Calculated properties

* ordered ZnS0.6Te0.4 [I4/mmm, no. 139]: LDA near-Fermi-level density of states (DOS, window half-width ≈ 0.2 eV) 0.146 states/eV per atom
* As4BGa2In [Pm, no. 6], +3.6% (001) biaxial strain: r2SCAN longest B–X distance (X = first-shell neighbor) 2.355 Å, ε_⊥ (normal to the (001) plane) -1.850 %
* Li2O6TaV [R3, no. 146], +1% strain applied along the [0001] axis: optB88-vdW m_h* (harmonic average over directions) 2.063 m₀, total energy per atom referenced to zero strain -0.243 meV per atom, axial stress under uniaxial loading (tensile positive) 1.834 GPa
* KSbO3 [Pnma], -2.4% biaxial strain in the (100) plane: PBEsol total energy per atom referenced to zero strain 16.50 meV per atom, mean biaxial stress (tension positive) -8.930 GPa
* AlIn2O6Y [R3, no. 146], +1.6% strain applied along the [0001] axis: SCAN average volume per atom 12 Å^3/atom
* rock-salt potassium fluoride: r2SCAN average volume per atom 19 Å^3/atom; vs measured: volume = 19.11 Å³/atom (diffraction)
* Pd2NiCd [Pmm2]: SevenNet-0 (machine-learned potential) compression modulus 140 GPa
* Mo4S5SeTe2 [P3m1], at 1 GPa: rev-vdW-DF2 (remark: doubtful) near-Fermi-level density of states (DOS, window half-width ≈ 0.4 eV) 0.115 states/eV per atom